Computed values

With Stillinger-Weber (force field), we obtain for ordered Hg0.6Zn0.4S (I-4m2) a bulk modulus of 76 GPa.

With HISS, we obtain for Co2NiPtAl4 (Pmm2) a calculated band gap of 0.00 eV.

With PET-OMat-S+D3(BJ) (machine-learned potential), we obtain for tellurite (TeO2) a volume of 15.2 Å³ per atom. Experimentally, it has a volume of 15.36 Å³/atom (diffraction).

Calculations on B19 VPt (Pmma) (+3.6% uniaxial strain along [100], other dimensions held) with DFT-r2SCAN (remark: doubtful: the average over energy may be far from the value at the Fermi level itself, and can even change the other way) yield a density of states within about 0.2 eV of the Fermi level of 1.027 states/eV per atom.

With DFT-r2SCAN, we obtain for Al2PtCo2IrMn2 (P-4m2) a transverse speed of sound in a polycrystal of 2.982 km/s and an elastic Debye temperature of 421.5 K.

With DFT-PBEsol, we obtain for Mg2LaSmCu4 (P-6m2) (-1% uniaxial strain along [0001]) a spin polarisation near the Fermi level of 65.17 %, a largest spin moment on one atom of 5.503 μB, an energy relative to the unstrained cell of 0.201 meV/atom and a uniaxial stress, positive in tension of -0.351 GPa.

Calculations on Au2Ni7 (P-62m) with MACE-MPA-0 (machine-learned potential) yield a volume of 12.8 Å³ per atom.

With PET-OMAD-S (machine-learned potential), we obtain for Ta5Cd2C3 (R-3m) a shear modulus (Hill average) of 81.98 GPa, a Young's modulus (Hill average) of 210.1 GPa, an elastic constant C11 of 280.9 GPa, an elastic constant C12 of 93.70 GPa, an elastic constant C13 of 114.8 GPa and an elastic constant C33 of 234.6 GPa.

Calculations on MoP2 (C2/m) (+1.2% uniaxial strain along [001]) with r2SCAN+SOC yield a density of states within about 0.2 eV of the Fermi level of 0.205 states/eV per atom, an energy relative to the unstrained cell of 1.987 meV/atom and a uniaxial stress, positive in tension of 3.905 GPa.

Calculations on MgHg4SSe4 (R3m) with PET-OMat-S (machine-learned potential) yield a bulk modulus of 43 GPa.

Calculations on Zn2CdMgO4 (Cmmm) with DFT (LDA) yield a calculated band gap of 0.86 eV.

Calculations on Cs2GeCl5Br (I4mm) with DFT-HSE06 yield a calculated smallest direct gap of 3.277 eV.

Calculations on Ag2Au5Mg (I4/mmm) (under biaxial strain of +0.75% in the (100) plane) with EAM (force field) yield a volume of 17.2 Å³ per atom.

Calculations on MoZr4Ge3 (I4/mcm) with PET-MAD-S 1.6 (machine-learned potential) yield a bulk modulus of 126 GPa.

Calculations on Ni7PdGe4 (P-3m1) with DFT-r2SCAN yield a formation energy of -0.25 eV per atom.

Calculations on La2BiTe (Cmme) (+1.5% biaxial strain in the (001) plane, other dimensions held) with optB88-vdW yield a density of states within about 0.4 eV of the Fermi level of 0.603 states/eV per atom.

Calculations on SnAu2Sb2 (R-3m) (under biaxial strain of -1.5% in the (0001) plane) with MACE-MPA-0 (machine-learned potential) yield a volume of 24.8 Å³ per atom.

With DFT-HSE06, we obtain for RhSrBaH5 (Imm2) a longest distance from Rh to its first shell of neighbours of 1.808 Å.

Calculations on AlZn2Au4 (I4/mmm) with DFT-r2SCAN yield a density of states within about 0.2 eV of the Fermi level of 0.276 states/eV per atom.

With MACE-MPA-0 (machine-learned potential), we obtain for In2CuAgNi2 (P3m1) an elastic constant C44 of 22.05 GPa, a Poisson's ratio (Hill average) of 0.421, a longitudinal speed of sound in a polycrystal of 3.844 km/s, a transverse speed of sound in a polycrystal of 1.422 km/s and an elastic Debye temperature of 192.3 K.

With DFT-r2SCAN, we obtain for Sn4Cu2NbZr (Cm) (under 16 GPa) a density of states within about 0.4 eV of the Fermi level of 0.278 states/eV per atom.

With DFT-HSE06, we obtain for PbCoF4 (C2/m) (remark: doubtful: it includes the strain energy of another functional's geometry) a formation energy of -2.41 eV per atom.

Calculations on Ti4Ni3 (P6/mmm) with DFT-PBEsol yield a lowest optical phonon at the zone centre (negative if imaginary) of 156.2 cm⁻¹.

Calculations on Ta2MgS4 (Pnnm) with PET-OMat-S (machine-learned potential) yield a shear modulus (Hill average) of 55.12 GPa, a Young's modulus (Hill average) of 138.1 GPa, a Poisson's ratio (Hill average) of 0.253, a longitudinal speed of sound in a polycrystal of 4.974 km/s, a transverse speed of sound in a polycrystal of 2.861 km/s and an elastic Debye temperature of 360.1 K.